With DFT-r2SCAN, we obtain for TiWAlC in P-6m2, #187 (P-6m2 atomic arrangement with 0% mixed pairs) (remark: doubtful: it includes the strain energy of another functional's geometry) an energy relative to the P-3m1 order of 17.89 meV/atom.
With DFT-r2SCAN, we obtain for ZrMoO6 in Pmm2 a density of states within about 0.2 eV of the Fermi level of 0.921 states/eV per atom.
Calculations on GeSi2 in P3m1, #156 (under uniaxial strain of -3% in the [0001] direction) with PW91 yield a lowest optical phonon at the zone centre (negative if imaginary) of 66.87 cm⁻¹.
With DFT-r2SCAN, we obtain for BaSb2 in P21/m (-1.5% biaxial strain in the (001) plane) a longest distance from Sb to its first shell of neighbours of 2.900 Å and a strain normal to the (001) plane of 2.014 %.
Calculations on Mg3HgS4 in P3m1 with DFT-r2SCAN yield a mean electron mass of 0.24 m_e.
With rev-vdW-DF2, we obtain for SrTiO3 in R3m, #160 a volume of 12.2 Å³/atom. Experiment gives SrTiO3 (Pm-3m) a volume of 11.91 Å³/atom (diffraction).
Calculations on Ir2NiRuAl4 in Cmmm, #65 with DFT (LDA) yield a volume of 12.6 Å³/atom.
Calculations on Ta2CN in Imm2, #44 (Imm2 atomic arrangement with 62% mixed pairs) with DFT-r2SCAN yield a volume of 11.1 Å³/atom.
With PET-MAD-S 1.6+D3(BJ) (machine-learned potential), we obtain for Ba2ZrTiO6 in Amm2, #38 (biaxially strained by +1% in the (100) plane) a volume of 14.1 Å³/atom.
With SevenNet-l3i5 (machine-learned potential), we obtain for Pb2TiHfO6 in P4/mmm, #123 a bulk modulus of 169 GPa.
With LDA (VWN), we obtain for bcc Ba a calculated band gap of 0.00 eV. Experimentally, Ba (Im-3m) has a band gap of 0 eV (a metal, no gap).
Calculations on PtSeTe in P3m1, #156 (under uniaxial strain of +1% in the [1-100] direction) with PBE+D3(BJ) yield a volume of 21.8 Å³/atom.
With DFT-PBE, we obtain for NaLuSe2 in R-3m (on the lattice of NaLuS2) (remark: without LO-TO splitting) a top optical phonon of 217 cm-1.
With DFT-PBEsol, we obtain for ordered Cu2P0.5As0.5 in P4mm, #99 a density of 7.589 g/cm³, a mean distance to the nearest neighbour of 2.361 Å, a lattice constant a of 3.694 Å, a lattice constant c of 5.776 Å and a mean distance from the P site to its 9 nearest neighbours of 2.495 Å.
Calculations on AgCuAl in Imm2 (+2% uniaxial strain along [001]) with DFT-r2SCAN yield a calculated band gap of 0.00 eV.
Calculations on ZrTiGeSi3 in C2 (-2% biaxial strain in the (001) plane) with PET-OMat-S (machine-learned potential) yield a volume of 15.5 Å³/atom.
Calculations on PbGe4 in I-4m2, #119 with DFT-PBEsol yield a volume of 26.2 Å³/atom.
With DFT-PBEsol, we obtain for CoFe in Pm-3m a lattice constant a of 2.797 Å, a density of 8.710 g/cm³ and a mean distance to the nearest neighbour of 2.422 Å. Experimentally, CoFe (Pm-3m) has a = 2.855 Å (CsCl type (B2)) and a density of 8.23 g/cm³ (wairauite, calculated from X-ray cell).
Calculations on MgZnSSe in P3m1 (+1% biaxial strain in the (0001) plane) with PET-OMat-S (machine-learned potential) yield an energy relative to the unstrained cell of 1.404 meV/atom and a mean in-plane stress, positive in tension of 0.946 GPa.
With DFT (LDA), we obtain for RuNi2Al6 in P-3m1, #164 a bulk modulus of 125 GPa.
Calculations on V3B4 in Immm (-2% biaxial strain in the (010) plane) with DFT-PBEsol yield a calculated band gap of 0.00 eV.
With Vashishta (force field), we obtain for moganite (SiO2) in C2/c (-1% uniaxial strain along [001]) an energy relative to the unstrained cell of 0.230 meV/atom and a uniaxial stress, positive in tension of -0.612 GPa.
Calculations on Sc5In3N8 in Pmm2 with PET-OMat-S (machine-learned potential) (remark: without LO-TO splitting) yield a top optical phonon of 582 cm-1.
Calculations on PdPTe in Cm (-1% uniaxial strain along [100]) with MACE-MPA-0 (machine-learned potential) (remark: doubtful: it relaxed to a cell whose proportions differ from the given one's by over 8%) yield a volume of 19.9 Å³/atom.